Calculated properties

DFT-PBEsol run on Cr2O3 (chromium(III) oxide) [Immm], uud spin arrangement finished: largest local magnetic moment (spin contribution) = 2.301 μB, energy relative to the ferromagnetically initialized state = -60.23 meV per Cr atom; vs experimental value: Cr2O3 (R-3c): ordered moment = 2.76 μB (for Cr, extrapolated to 0 K)
DFT-r2SCAN run on Pt5Au [Cmmm], same cell size and shape as Pt5Ni finished: R at 589 nm = 75.77 %, n at 589 nm = 2.104, 589 nm extinction coefficient = 5.010, n at 193 nm = 1.278, 193 nm extinction coefficient = 1.354
DFT-PBEsol run on Nb2Co2GaAs [I-42d] finished: reciprocal of the direction-averaged inverse hole effective mass = 0.387 mₑ
DFT-PBEsol run on monoclinic zirconium dioxide, [100], [010] shear strain component = +2.25% finished: theoretical energy band gap = 3.57 eV; vs experimental value: unstrained ZrO2 (P21/c): band gap = 5.5 eV
PET-OMAD-S (machine-learned potential) run on RuCuZn2 [R-3m] finished: atomic volume = 12.9 A^3/atom
DFT-r2SCAN run on In5GaP4Sb2 [Cm] finished: lattice parameter a = 15.91 Å, cell length b = 4.252 Å, length of lattice vector c = 10.19 Å, theoretical density = 5.069 g/cm3, mean nearest-neighbour distance = 2.546 Å, conventional-cell β = 105.9 °
DFT-r2SCAN run on YPt7 [Fm-3m], same cell size and shape as ScPt7 finished: mean nearest-neighbour distance = 2.804 Å, mean distance d_avg of the 12 nearest atoms from the Y site = 2.804 Å
DFT-r2SCAN run on LuS2 [P2_1/c], same cell size and shape as GdS2 finished: theoretical smallest direct gap = 1.824 eV
DFT-r2SCAN run on NiAs-type IrSn finished: lattice parameter a = 3.994 Å, length of lattice vector c = 5.642 Å, theoretical density = 13.25 g/cm3, mean nearest-neighbour distance = 2.703 Å, shortest distance between iridium and a neighbouring atom = 2.703 Å; vs experimental value: a = 3.988, c = 5.567 Å (NiAs type)
DFT (LDA) run on hexagonal vanadium diboride, (0001) biaxial strain, ε = -0.8% (remark: without LO-TO splitting) finished: highest optical phonon frequency at Γ = 983 1/cm
PBEsol+DMFT run on PbRuO3 [Pnma], at p = 8 GPa finished: largest screened d-shell local moment in the paramagnetic phase = 0.751 μB, highest instantaneous on-site magnetic moment of the d electrons = 1.651 μB, quasiparticle mass renormalisation = 1.786
DFT-HSE06 run on orthorhombic tridymite (silicon dioxide) [C222_1], (010) biaxial strain, ε = +2.4% finished: lattice parameter a = 5.165 Å, cell length b = 8.842 Å, length of lattice vector c = 8.557 Å, theoretical density = 2.042 g/cm3, mean nearest-neighbour distance = 1.606 Å, minimum distance from Si to its nearest neighbors = 1.603 Å; vs experimental value: SiO2 (C2221): a = 5.034, b = 8.755, c = 8.212 Å (diffraction, on the paper's own axes); unstrained SiO2 (α-tridymite, C2221): density = 2.26 g/cm³